Calculated properties

| Crystal | Space group | System | Theory | Result | observed |
|---|---|---|---|---|---|
| hexagonal Zr$_{3}$O | P6$_{3}$22 | - | r2SCAN | cell length a 5.651 Å; unit-cell parameter c 5.196 Å; ρ$_{calc}$ 6.695 g cm⁻³; mean NN distance 2.273 Å | Zr3O (P6322): a = 5.617, c = 5.185 Å (powder, doped, neutron diffraction) |
| In3GaAs2Sb2 | Pmm2 | +1.5% biaxial strain in the (001) plane | r2SCAN | cell length a 4.460 Å; lattice constant b 4.481 Å; unit-cell parameter c 12.28 Å; ρ$_{calc}$ 5.464 g cm⁻³; mean NN distance 2.683 Å; shortest As nearest-neighbour distance 2.574 Å | - |
| Sn2SSe3 | - | sheet | r2SCAN | cell length a 3.796 Å; lattice constant b 6.568 Å; mean NN distance 2.653 Å; distance between the outermost atomic planes 3.182 Å | - |
| orthorhombic Nb$_{2}$O$_{5}$ (niobium(V) oxide) | Pmma | - | r2SCAN | cell length a 7.365 Å; lattice constant b 3.838 Å; unit-cell parameter c 6.182 Å; ρ$_{calc}$ 5.051 g cm⁻³; mean NN distance 1.929 Å; shortest O nearest-neighbour distance 1.913 Å | Nb2O5 (phase not stated): density 4.47 g/cm³ (theoretical (fully dense)) |
| FeCoNi6B4 | Amm2 | at 12 GPa | r2SCAN | cell length a 4.109 Å; lattice constant b 7.008 Å; unit-cell parameter c 6.910 Å; ρ$_{calc}$ 8.516 g cm⁻³; mean NN distance 2.073 Å; shortest B nearest-neighbour distance 2.017 Å | - |
| monoclinic NbSn$_{2}$PtTe$_{7}$Se | Pm | - | PBEsol | cell length a 5.753 Å; lattice constant b 8.000 Å; unit-cell parameter c 7.281 Å; ρ$_{calc}$ 7.421 g cm⁻³; mean NN distance 2.699 Å; conventional unit-cell parameter β 90.04 degrees | - |
| Te2PtS6 | C2/m | +0.75% uniaxial strain along [010] | HSE06+D3 | cell length a 11.94 Å; lattice constant b 3.609 Å; unit-cell parameter c 11.14 Å; ρ$_{calc}$ 4.845 g cm⁻³; mean NN distance 2.429 Å; shortest Pt nearest-neighbour distance 2.351 Å | - |
| rhombohedral ordered ScP$_{0.5}$As$_{0.5}$ | R$\bar{3}$m | - | r2SCAN | cell length a 3.818 Å; unit-cell parameter c 18.74 Å; ρ$_{calc}$ 4.123 g cm⁻³; mean NN distance 2.688 Å | - |